First-principles data

When CoAlSi [F-43m] is calculated with N12, the volume is 13 A^3/atom.
We ran r²SCAN on TiCuB [Cmcm] ((001)-plane biaxial strain: -2.25%, cell clamped out of plane) and found that its density of states within about 0.2 eV of the Fermi energy is 0.318 states/eV per atom, its strain energy Es is 16.37 meV atom⁻¹ and its mean in-plane stress σ∥ (positive = tensile) is -11.39 GPa.
When BaCu2GeS3Se [P1] is calculated with SCAN0, the theoretical minimum vertical band gap is 2.774 eV.
When rock salt zinc selenide (under biaxial strain of +3% in the (001) plane) is calculated with LDA, the lowest zone-centre optic mode frequency (negative when imaginary) is -52.49 cm⁻¹.
When In4SiGeS2Te4 [Amm2] (at 0.5 GPa) is calculated with r²SCAN (remark: doubtful: this method may have relaxed the cell to another structure than the given one), the volume is 27 A^3/atom.
We ran PET-MAD-S 1.6+D3(BJ) (machine-learned potential) on zinc tin antimonide [I-42d] (-1% [110] uniaxial strain) and found that its volume is 31 A^3/atom.
We ran PET-OMat-S (machine-learned potential) on Pt3Pd [Pm-3m] and found that its lowest zone-centre optic mode frequency (negative when imaginary) is 114.2 cm⁻¹.
In the lab, unstrained KBe2BO3F2 (R32) shows an optical gap of 9.7 eV (7 K, lowest). We ran r²SCAN+D3(BJ) on KBe2BO3F2 [R32] ((10-10)-plane biaxial strain: -2.25%, cell clamped out of plane) and found that its theoretical VBM–CBM gap is 7.1 eV.
We ran r²SCAN+D3(BJ) on Br3F [Cmc21] and found that its average electron effective mass is 0.68 m_e.
When Nb3Pd2 [I4/mmm] (under biaxial strain of +1.5% in the (001) plane) is calculated with r²SCAN, the volume is 17 A^3/atom.
We ran HSE06 on CaGa2B2O7 [R32] (at 2 GPa) and found that its theoretical VBM–CBM gap is 5.9 eV.
We ran r²SCAN on IrRhSn4 [P4/mmm] and found that its phonon-induced electrical resistivity parallel to the basal plane at 300 K is 15.45 μΩ·cm, its c-axis ρe-ph at 300 K is 18.02 μΩ·cm, its EPC constant λ is 0.436 and its 300 K electron mean free path is 9.144 nm.